formula & symmetry & method & remark & highest optical phonon frequency at Γ [cm^-1] & experimental value \\
\hline
β-SrCN$_{2}$ & - & r2SCANh & without LO-TO splitting & 2059 & - \\
Ca4CrRhV2O12 & P-1 & r2SCAN+U & without LO-TO splitting & 765 & - \\
P & Cmc21 & HSEsol & without LO-TO splitting & 497 & P (orthorhombic A17 black phosphorus, Cmce): highest zone-centre phonon 467 cm⁻¹ (Raman) \\
LiLuF$_{4}$ & P-42c & DFT-r2SCAN & without LO-TO splitting & 509 & - \\
Sr$_{2}$PaP$_{3}$ & C2/m & r2SCAN+rVV10 & without LO-TO splitting & 306 & - \\
RuSi & F-43m & HSE06+D3 & without LO-TO splitting & 436 & - \\
CaTaNbO$_{6}$ & P3 & r2SCANh & without LO-TO splitting & 786 & - \\
CrVO$_{4}$ & Imma & r2SCAN+U & without LO-TO splitting & 871 & CrVO4 (Cmcm): highest zone-centre phonon 930 cm⁻¹ (powder, Raman spectroscopy) \\
NbSb$_{3}$O$_{7}$ & P-1 & DFT-HSE06 & without LO-TO splitting & 876 & - \\
BaLaScZrO6 & C2/m & DFT-r2SCAN & without LO-TO splitting & 752 & - \\
NaScTi$_{2}$O$_{6}$ & R3 & PBE0 & without LO-TO splitting & 696 & - \\
ordered Hf$_{0.5}$Ti$_{0.5}$O$_{2}$ & I4$_{1}$/amd & PBE0 & without LO-TO splitting & 940 & - \\
La(N$_{3}$)F$_{2}$ & P2$_{1}$/m & r2SCANh & without LO-TO splitting & 2263 & - \\
Ba$_{2}$MoO$_{5}$ & Pna2$_{1}$ & DFT-r2SCAN & without LO-TO splitting & 823 & - \\
BaO & P6$_{3}$/mmc & DFT-r2SCAN & without LO-TO splitting & 252 & BaO (Fm-3m): highest zone-centre phonon 146 cm⁻¹ (infrared TO mode) \\
BaTa$_{2}$O$_{6}$ & Fm-3m & DFT-r2SCAN & without LO-TO splitting & 928 & - \\